Calculated properties

Calculations on NaNi2Se2 [P-3m1, no. 164] (NSP calculation) with DFT-r2SCAN yield a volume of 17.9 Å³/atom.
With DFT-HSE06, we obtain for BaPbCl2F2 [P4mm] a volume of 22.1 Å³/atom.
With DFT-r2SCAN, we obtain for Th2Fe3B6 [Cmmm, no. 65] (NSP calculation) a volume of 11.3 Å³/atom.
Calculations on HfNiAs [Pnma] with DFT-r2SCAN yield a volume of 14.9 Å³/atom.
With DFT-PBEsol, we obtain for Ti4VGe3 [P-31m, no. 162] a volume of 15.2 Å³/atom.
Calculations on Nb2Al [P42/mnm] with DFT-r2SCAN yield a volume of 17.1 Å³/atom.
With DFT-r2SCAN, we obtain for stannite Cu2HgGeTe4 [I-42m, no. 121] a volume of 28.7 Å³/atom.
With DFT-r2SCAN, we obtain for PdSbO4 [P21/c] (no spin) a volume of 11.7 Å³/atom.
Calculations on TiNbGaC [P-3m1, no. 164] with DFT-r2SCAN yield a volume of 14.0 Å³/atom.
As measured, InF3 (R-3c) has a volume of 15.19 Å³/atom (diffraction). Calculations on InF3 [R-3c] with DFT-r2SCAN yield a volume of 14.8 Å³/atom.
In experiments on Co2Al5 (P63/mmc), the volume is 13.67 Å³/atom (diffraction). With DFT-r2SCAN, we obtain for Co2Al5 [P63/mmc] a volume of 13.5 Å³/atom.
Measurements on Li3InO3 (P-3c1) find a volume of 9.91 Å³/atom (diffraction). Calculations on Li3InO3 [P-31c, no. 163] with DFT-r2SCAN yield a volume of 10.0 Å³/atom.
With r2SCAN+rVV10, we obtain for InGaS3 [Cmc21, no. 36] a volume of 22.3 Å³/atom.
With DFT-HSE06, we obtain for ScAsO3 [R3m, no. 160] a volume of 14.6 Å³/atom.
Calculations on AgBi3Ta12O36 [P1] with DFT-r2SCAN yield a volume of 12.9 Å³/atom.
With r2SCAN+rVV10, we obtain for Tb4InSe3 [I4/mmm] a volume of 25.2 Å³/atom.